Simulation summary

* ZB indium(III) phosphide, -0.75% uniaxial strain along [110]: PET-OMat-S (machine-learned potential) lowest zone-centre optic mode frequency (negative when imaginary) 284.4 1/cm
* rutile (titania): GGA-PBEsol average volume per atom 10.4 Å^3/atom [expt.: volume = 10.39 Å³/atom (300 K, diffraction)]
* Pb2SO5 in C2/m: AM05 computed band gap 3.15 eV
* Ba2SrTi3O9 in Cmmm: GGA-PBEsol lattice parameter a 5.585 Å, length of lattice vector b 16.74 Å, c-axis lattice parameter 3.946 Å, D_calc 5.850 g cm⁻³, ⟨dNN⟩ 2.131 Å
* InAl2As3 in Cm: GGA-PBEsol D_calc 4.442 g cm⁻³, ⟨dNN⟩ 2.484 Å, lattice parameter a 15.24 Å, length of lattice vector b 4.100 Å, c-axis lattice parameter 9.788 Å, β angle of the conventional unit cell 105.8 deg
* γ-molybdenum monocarbide in P-6m2, no. 187: LDA average volume per atom 10.0 Å^3/atom
* Y2NF2Br in P-6m2, no. 187: WC computed smallest direct gap 2.566 eV
* Ga3N2Sb in P3m1, no. 156, +2.25% biaxial strain in the (0001) plane, other dimensions held: rev-vdW-DF2 energy relative to the unstrained structure 12.56 meV/atom, ⟨σ∥⟩ (tension positive) 5.201 GPa